First-principles data

[MS-PBEl] Ba2CaOP2Sr (Cmme): calculated band gap = 0.97 eV
[DFT-PBEsol] ZrCoNiZn (F222), +1.5% biaxial strain in the (110) plane (remark: doubtful: it relaxed to a cell whose proportions differ from the given one's by over 8%): volume = 13.5 Å³/atom
[DFT-PBEsol] Ag5BiO5 (C2/m): density of states within about 0.4 eV of the Fermi level = 0.333 states/eV per atom
[vdW-DF3-opt1] 4Hb-tantalum(IV) sulfide, ε_biax = +0.5% in the (0001) plane: density of states within about 0.4 eV of the Fermi level = 0.529 states/eV per atom, energy relative to the unstrained cell = 0.657 meV/atom, mean in-plane stress, positive in tension = 1.216 GPa
[SevenNet-0 (machine-learned potential)] PdPt2Sb2 (R-3m): volume = 20.4 Å³/atom
[DFT-r2SCAN] Mo5Ti3 (Imm2): volume = 15.8 Å³/atom
[DFT-PBEsol] β-trilithium tantalate, under uniaxial strain of -2% in the [100] direction: calculated band gap = 4.50 eV; vs experimental value: unstrained Li3TaO4 (C2/c): smallest direct gap 4.85 eV (diffuse reflectance)
[DFT-PBEsol] BiI6KMg (P312), at 3 GPa: calculated smallest direct gap = 2.616 eV
[r2SCAN+D3(BJ)-ATM] C10H8I2N2Pt (C2/c), at 1 GPa: volume = 12.1 Å³/atom; vs experimental value: C10H8I2N2Pt (C2/c) at ambient pressure: volume 13.24 Å³/atom (295 K, diffraction)
[optB86b-vdW] AgRh7 (Fm-3m), ε_biax = -2.4% in the (001) plane: density of states within about 0.2 eV of the Fermi level = 1.545 states/eV per atom
[B1WC] HgMg5S4Se2 (P3m1), ε_biax = -1.5% in the (11-20) plane: calculated smallest direct gap = 2.188 eV, median energy of the optical transitions = 7.495 eV
[DD-r2SCANH] C10H6Tl2F4N4 (C2/m): calculated smallest direct gap = 4.124 eV